{"compound": "Al2Pd5Y", "space_group": "No. 139", "method": "r2SCAN", "unit-cell edge length a [angstrom]": 4.113, "cell parameter along the c axis [angstrom]": 14.88, "density [g/cm3]": 8.906, "average nearest-neighbour interatomic distance [angstrom]": 2.644, "measured": "a = 4.121, c = 14.822 Å (tetragonal ZrNi2Al5-type, powder, X-ray diffraction)"}
{"compound": "Ag2InGaO4", "space_group": "P312", "method": "WC", "calculated E_gap [eV]": 0.39}
{"compound": "C2H6Cl5TaTe", "space_group": "No. 36", "system": "+1.8% shear, axes [010] and [001]", "method": "HSE06+D3", "average nearest-neighbour interatomic distance [angstrom]": 1.647, "smallest first-neighbour distance of tellurium [angstrom]": 2.121, "longest Te–neighbour distance in the first coordination sphere [angstrom]": 2.121}
{"compound": "RuRb2F6", "space_group": "No. 164", "method": "LDA", "magnetization M [μB/atom]": 0.22}
{"compound": "Mn4WNb", "space_group": "No. 164", "system": "+3% isotropic strain within the (0001) plane", "method": "PBEsol", "strain energy [meV/atom]": 31.60, "avg. in-plane stress (+ = tension) [GPa]": 13.27}
{"compound": "M-Nb2O5", "system": "uniaxial [110] strain of -1%", "method": "PBEsol", "strain energy [meV/atom]": 1.309, "stress along the uniaxial loading direction (positive for tension) [GPa]": -2.990}
{"compound": "Co2N", "space_group": "P42/mnm", "method": "r2SCAN", "remark": "doubtful: two programs disagree under PBEsol", "formation energy from the elements [eV per atom]": 0.16}
{"compound": "Ga2BaP2O7", "space_group": "No. 155", "method": "LAK", "remark": "doubtful: the cell's symmetry or starting geometry may have kept it from a lower structure", "direction-averaged hole mass mh (harmonic mean) [mₑ]": 1.204}
{"compound": "Sb2S3", "space_group": "Fddd", "method": "HSE06", "calculated E_gap [eV]": 0.66, "measured": "Sb2S3 (orthorhombic, Pnma): band gap 1.72 eV (298 K, direct)"}
{"compound": "In3CdCo4", "space_group": "No. 123", "method": "r2SCAN+rVV10", "formation energy from the elements [eV per atom]": 0.28}
{"compound": "Ni4W3NbGe4", "space_group": "No. 6", "system": "+0.75% isotropic strain within the (001) plane", "method": "HSE06", "calculated E_gap [eV]": 0.00}
{"compound": "In2Si2O7", "space_group": "No. 11", "method": "SevenNet-0 (machine-learned potential)", "atomic volume [Å³ per atom]": 12.3, "measured": "In2Si2O7 (C2/m): volume 11.89 Å³/atom (300 K, diffraction)"}
{"compound": "Ag3Rb2FrSb2", "space_group": "No. 166", "method": "r2SCAN", "direction-averaged hole mass mh (harmonic mean) [mₑ]": 0.636, "Voigt–Reuss–Hill shear modulus [GPa]": 9.67, "Young's modulus (Voigt–Reuss–Hill average) [GPa]": 24.87, "elastic stiffness coefficient c11 [GPa]": 30.68, "elastic stiffness coefficient c12 [GPa]": 11.94}
{"compound": "SrPb3Po4", "space_group": "Pm-3m", "method": "vdW-DF-C09", "atomic volume [Å³ per atom]": 36.8}
{"compound": "C7H9N", "space_group": "No. 15", "system": "under 1.5 GPa pressure", "method": "HSE06+D3", "lowest optical-branch frequency at the BZ center (negative for an imaginary mode) [1/cm]": 56.18}
{"compound": "AlFeNaH6", "space_group": "No. 149", "system": "-1.5% isotropic strain within the (0001) plane", "method": "WC", "electron band mass [mₑ]": 1.10}
{"compound": "Ag2ZnSnSTe3", "space_group": "Cm", "method": "HSE06", "calculated minimum direct energy gap [eV]": 0.456}
{"compound": "PbCsIBr2", "space_group": "No. 36", "method": "HSE06", "atomic volume [Å³ per atom]": 42.7}
{"compound": "CdHg3Zn4S8", "space_group": "P3m1", "method": "Stillinger-Weber (force field)", "Voigt–Reuss–Hill shear modulus [GPa]": 30.12, "Young's modulus (Voigt–Reuss–Hill average) [GPa]": 80.69, "elastic stiffness coefficient c11 [GPa]": 131.4, "elastic stiffness coefficient c12 [GPa]": 63.08, "elastic stiffness coefficient c13 [GPa]": 58.98, "elastic stiffness coefficient c33 [GPa]": 128.5}
{"compound": "LaI3", "system": "sheet", "method": "EV93", "direction-averaged hole mass mh (harmonic mean) [mₑ]": 0.497}
{"compound": "WAs", "space_group": "No. 129", "system": "constrained to the WSi lattice", "method": "PBEsol", "remark": "doubtful: differences from other cells or methods may come from unequal k-meshes, smearings or other settings", "elastic stiffness coefficient c44 [GPa]": 146.6}
{"compound": "Sn3P4", "space_group": "No. 215", "method": "PBEsol", "atomic volume [Å³ per atom]": 24.1}
{"compound": "Sn3Pb3Se4Te2", "space_group": "No. 12", "system": "+4.5% shear, axes [010] and [001]", "method": "HSE06", "calculated E_gap [eV]": 0.00}
{"compound": "RaAs2O6", "space_group": "No. 162", "method": "r2SCAN", "formation energy from the elements [eV per atom]": -1.92}
{"compound": "MgAgPS2O2", "space_group": "No. 5", "method": "LAK", "electron band mass [mₑ]": 0.40}
{"compound": "SiO2", "space_group": "No. 141", "system": "uniaxial [100] strain of -0.5%", "method": "non-SCC DFTB (tight binding)", "strain energy [meV/atom]": 0.166, "stress along the uniaxial loading direction (positive for tension) [GPa]": -0.557}
{"compound": "In4AlAs5", "space_group": "Cm", "method": "HSE06", "atomic volume [Å³ per atom]": 27.2}
{"compound": "Pb2CSn", "space_group": "No. 40", "system": "(001)-plane biaxial strain: +1.5%, cell clamped out of plane", "method": "PBEsol", "DOS near EF (about ±0.2 eV) [states/eV per atom]": 0.339, "strain energy [meV/atom]": 3.287, "avg. in-plane stress (+ = tension) [GPa]": 1.530}
{"compound": "PtTiSr2O6", "space_group": "No. 127", "method": "r2SCAN", "density [g/cm3]": 6.989, "average nearest-neighbour interatomic distance [angstrom]": 2.088, "unit-cell edge length a [angstrom]": 5.546, "cell parameter along the c axis [angstrom]": 7.943}
{"compound": "C4H9N5", "space_group": "C2/c", "system": "-1.5% biaxial strain in the (001) plane", "method": "r2SCAN+D3(BJ)", "remark": "doubtful", "direction-averaged hole mass mh (harmonic mean) [mₑ]": 3.701}
{"compound": "Al2In3BP6", "space_group": "No. 156", "method": "MACE-MPA-0 (machine-learned potential)", "elastic stiffness coefficient c44 [GPa]": 27.17, "Poisson's ratio (Voigt–Reuss–Hill average)": 0.341, "estimated Vickers hardness (empirical correlation) [GPa]": 4.244, "polycrystalline longitudinal elastic wave velocity vl [km/s]": 5.600, "aggregate shear-wave velocity VS [km/s]": 2.750, "elastic Debye temperature θD [K]": 327.4}
{"compound": "Ti2WO6", "space_group": "No. 162", "method": "HSE06", "magnetization M [μB/atom]": 0.22}